Simulation summary

According to r²SCAN, orthorhombic LaTlS$_2$ (Imma) has a formation energy of -1.65 eV per atom.

According to TPSS, YbZn (Pm-3m) (on the lattice of YbPt) has a density of states within about 0.2 eV of the Fermi level of 0.425 states/eV per atom and a mean Fermi velocity of 7.307 10⁵ m/s.

At the LAK level, orthorhombic Be$_2$Ag$_4$SiGeSe$_8$ (Amm2) (remark: doubtful: it includes the strain energy of another functional's geometry) shows a formation energy of -0.38 eV per atom.

At the rVV10 level, YBrClI (P-1) (-0.5% uniaxial strain along [010]) (remark: doubtful) shows a hole mass (harmonic mean over directions) of 3.689 m_e.

At the PET-OMat-S (machine-learned potential) level, orthorhombic BaSmGe$_2$ (Cmcm) shows a volume of 29.1 Å³ per atom.

According to HLE17, trigonal HfZr$_2$Se$_6$ (P-31c) has a hole mass (harmonic mean over directions) of 0.644 m_e.

According to MACE-MPA-0 (machine-learned potential), hexagonal Sr$_2$Ag$_2$PSb (P-6m2) has a bulk modulus of 48 GPa.

According to r²SCAN, tetragonal FeCo$_2$Ni (I-4m2) (+0.8% isotropic strain within the (001) plane) has a magnetic moment of 1.75 μB per atom.

According to r²SCAN, monoclinic YIrAgAl$_5$ (C2/m) ([010] axis strained uniaxially by +2%) has a volume of 18.3 Å³ per atom.

At the optB88-vdW level, cubic LiVPtHg (F-43m) (remark: without LO-TO splitting) shows a highest zone-center phonon of 356 cm⁻¹.

According to PET-OMat-S (machine-learned potential), tetragonal Pd$_7$PbP$_2$ (I4/mmm) has a bulk modulus of 135 GPa.

At the MACE-MPA-0 (machine-learned potential) level, HfPdAuAl (F-43m) shows a shear modulus (Hill average) of 20.22 GPa, a Young's modulus (Hill average) of 57.95 GPa, an elastic constant C11 of 155.9 GPa, an elastic constant C12 of 139.3 GPa, an elastic constant C44 of 36.15 GPa and a Poisson's ratio (Hill average) of 0.433.

At the GGA-PBEsol level, monoclinic YHfFe$_2$CGe$_2$ (Cm) shows a density of states within about 0.2 eV of the Fermi level of 0.505 states/eV per atom.

At the HISS level, a sheet of YI3 (on the lattice of NpI3) shows a calculated band gap of 3.26 eV.

At the GGA-PBEsol level, NiNb2O6 (P-421m) (remark: doubtful) shows a hole mass (harmonic mean over directions) of 4.071 m_e.

According to GGA-PBEsol, orthorhombic Ba$_2$Sc$_2$O$_5$ (Pbam) (under an applied pressure of 6 GPa) has a volume of 14.6 Å³ per atom.

According to HSE06, ZnCdAl4O8 (F-43m) (at 8 GPa) has a calculated band gap of 5.29 eV.

At the PET-MAD-S 1.6 (machine-learned potential) level, B11 TiAg shows a formation energy of -0.06 eV per atom. As measured, it has a formation enthalpy of -3.199 kJ/mol, or -0.01658 eV/atom (powder, direct synthesis calorimetry).

At the RPA@r2SCAN level, hexagonal NbMoC$_2$ (P-6m2) shows an energy relative to the P-62m order of -5.719 meV/atom.

According to r2SCAN+D3(BJ), orthorhombic zirconium triselenide (Cmcm) (under an applied pressure of 4.5 GPa) has a lattice constant a of 5.281 Å, a lattice constant b of 18.25 Å, a lattice constant c of 3.692 Å, a density of 6.127 g/cm³, a mean distance to the nearest neighbour of 2.534 Å and a mean distance from the Se site to its first shell of neighbours of 2.624 Å.

According to GGA-PBEsol, tetragonal PbTaNO$_2$ (P4mm) has a formation energy of -1.62 eV per atom.

At the SevenNet-l3i5 (machine-learned potential) level, FeCo4Pt6Ni (Pmm2) shows a volume of 13.4 Å³ per atom.

According to PET-MAD-S 1.6 (machine-learned potential), tetragonal CuGa$_2$PSe$_2$ (I-4m2) has a lowest optical phonon at the zone centre (negative if imaginary) of 63.77 cm⁻¹.

According to MEAM (force field), tetragonal Fe$_9$Co$_2$Mn (P4/mmm) has a shear modulus (Hill average) of 78.89 GPa, a Young's modulus (Hill average) of 207.2 GPa, an elastic constant C11 of 330.4 GPa, an elastic constant C12 of 69.02 GPa, an elastic constant C13 of 155.4 GPa and an elastic constant C33 of 244.3 GPa.

According to LAK, trigonal GaAlN$_2$ (P3m1) (ordered, space group P3m1, 12% unlike pairs) (remark: doubtful: it includes the strain energy of another functional's geometry) has an energy relative to the P3m1 order with 25% unlike pairs of -0.598 meV/atom.

At the r²SCAN level, rhombohedral Cu$_3$InSnBi (R3) (fixed Au$_3$InSnBi cell) shows a mean distance to the nearest neighbour of 2.695 Å and a mean distance from the Cu site to its 8 nearest neighbours of 2.889 Å.

At the ωB97X level, orthorhombic calcium scandate (Pnma) shows a calculated band gap of 10.47 eV.

According to PBEsol+SOC, hexagonal neptunium monophosphide (P6$_3$/mmc) has a density of states within about 0.2 eV of the Fermi level of 1.553 states/eV per atom, a largest spin moment on one atom of 3.170 μB and a largest orbital moment on one atom, in size of 2.684 μB. Experimentally, NpP (NaCl type, Fm-3m) has an ordered moment of 1.8 μB (for Np, smaller of two moments in 3+3- structure).

At the HSE06 level, K6Fe2O5 (Cm) (+1.6% uniaxial strain along [001], other dimensions held) shows a magnetic moment of 0.00 μB per atom.

At the r²SCAN level, FePd6Ni2 (Fmmm) (+2.4% biaxial strain in the (001) plane, other dimensions held) shows a density of states within about 0.2 eV of the Fermi level of 0.688 states/eV per atom, a spin polarisation near the Fermi level of -60.78 % and a largest spin moment on one atom of 3.465 μB.

At the MS2 level, TaNbGaC (Pm) shows a density of states within about 0.2 eV of the Fermi level of 0.344 states/eV per atom.

According to r2SCAN+rVV10, rhombohedral TaNi$_4$ (R-3m) has a density of states within about 0.2 eV of the Fermi level of 1.134 states/eV per atom, a spin polarisation near the Fermi level of -58.35 % and a largest spin moment on one atom of 0.821 μB.